We ran HSE06 on tetragonal RuBaSi (P4/nmm) and found that its theoretical band gap is 0.00 eV.
When orthorhombic UPtTlSe3 (Cmcm) is calculated with HSE06, the theoretical band gap is 0.00 eV.
When monoclinic K3MnAs2O8 (C2/m) is calculated with HSE06, the theoretical band gap is 2.99 eV.
We ran HSE06 on rhombohedral mercuric hexafluorosilicate (HgSiF6) (R-3) and found that its theoretical band gap is 5.25 eV.
When orthorhombic silver aluminium sulfide (AgAlS2) (Pna21) is calculated with HSE06, the theoretical band gap is 3.32 eV. When AgAlS2 (I-42d) is measured, the band gap is 3.13 eV (single crystal, room-temperature gap).
When rhombohedral C2H3O3PPb (R-3) is calculated with HSE06, the theoretical band gap is 5.07 eV.
When YBiO2S (P21/m) is calculated with HSE06, the theoretical band gap is 2.99 eV.
When orthorhombic HfO6S (Pnma) is calculated with r2SCAN, the theoretical band gap is 3.57 eV.
When monoclinic ThPb2Cl8 (Cm) is calculated with r2SCAN+rVV10, the theoretical band gap is 3.60 eV.
When Fr5AgO2Se (P4/mmm) is calculated with r2SCAN+rVV10, the theoretical band gap is 0.91 eV.
When tetragonal Pt5Ba2Si (I4mm) is calculated with HSE06, the theoretical band gap is 0.00 eV.
When trigonal IrAsCl2 (P3m1) is calculated with HSE06, the theoretical band gap is 2.95 eV.